DFT results

At the PET-OMAD-S (machine-learned potential) level, CuPt-ordered In0.5Ga0.5Sb (+1% uniaxial strain along [0001]) shows a volume of 32 Å³/atom. At the SevenNet-0 (machine-learned potential) level, Cd3SSeTe in P3m1 shows a volume of 31 Å³/atom. At the SevenNet-0 (machine-learned potential) level, Sr2TiN2F2 in I4/mmm shows a volume of 15 Å³/atom. According to r2SCAN+D4, diindium pentatelluride in I4/m has a volume of 35 Å³/atom. When In2Te5 (C2/c) is measured, the volume is 35.19 Å³/atom (diffraction). At the PET-MAD-S 1.6 (machine-learned potential) level, HAlO2 in Pa-3 (started as Pa-3) shows a volume of 7 Å³/atom. Experimentally, HAlO2 (Pnma) has a volume of 7.38 Å³/atom (diffraction). At the r2SCAN level, GeSi2O6 in C222 shows a volume of 14 Å³/atom. At the PET-MAD-S 1.6+D3(BJ) (machine-learned potential) level, In2Ga2Se3Te in P3m1 (-0.8% biaxial strain in the (0001) plane) shows a volume of 28 Å³/atom. According to PBE+D3(BJ), ordered Hf0.2Ti0.8Se2 in P-3m1 (+1.5% uniaxial strain along [1-100]) has a volume of 21 Å³/atom.